DFT results

| Crystal | Space group | System | Theory | Remark | Result | experiment |
|---|---|---|---|---|---|---|
| Mg4NiO5 | C2/m | spins up-up-down | DFT-PBEsol | - | magnetic moment 0.07 μB/atom | - |
| CoPb | C2/m | on the lattice of CoSn | DFT-PBEsol | - | density of states within about 0.2 eV of the Fermi level 0.769 states/eV per atom | - |
| LaCoNb2O7Br | P4/mmm | -0.75% biaxial strain in the (001) plane | TASK | - | density of states within about 0.4 eV of the Fermi level 0.238 states/eV per atom; spin polarisation near the Fermi level -97.90 %; largest spin moment on one atom 2.689 μB | - |
| Fe4RhPd3 | P4/mmm | - | PBEsol+DMFT | - | largest lasting moment of a d shell in the paramagnet 2.828 μB; largest instantaneous moment of a d shell 2.956 μB | - |
| MgCu2-type ZrFe2 | - | - | DFT-r2SCAN | - | formation energy -0.20 eV/atom | formation enthalpy = -75 kJ/mol, or -0.259 eV per atom (give or take 0.021, at 298 K, from a review of thermodynamic studies) |
| Mg4SnSiO8 | P3m1 | +2% uniaxial strain along [1-100] | rigid-ion Morse (force field) | - | volume 11.7 Å³/atom | - |
| InAl3N3Sb | P3m1 | - | SCAN | - | calculated band gap 0.00 eV | - |
| V2FeIr9 | P4/mmm | - | DFT-r2SCAN | not the ground state | density 18.89 g/cm³; mean distance to the nearest neighbour 2.664 Å; lattice constant a 3.810 Å; lattice constant c 11.43 Å; mean distance from the Fe site to its 12 nearest neighbours 2.711 Å | - |
| cesium tetrafluoroaluminate | P4/mbm | on the lattice of RbAlF4 | DFT-PBEsol | - | mean electronic relative permittivity 2.371; long-wavelength refractive index (mean over directions) 1.540; birefringence (extraordinary less ordinary index) -0.032 | - |
| Nb5Ir4Pd | P4/mmm | - | PET-MAD-S 1.6 (machine-learned potential) | - | formation energy -0.53 eV/atom | - |
| KTl3I4 | Cmmm | - | DFT (LDA) | without LO-TO splitting | highest zone-center phonon 125 cm-1 | - |
| Pb2ScBiSn2O9 | Cmmm | - | OFR2 | - | electron effective mass 0.42 m_e | - |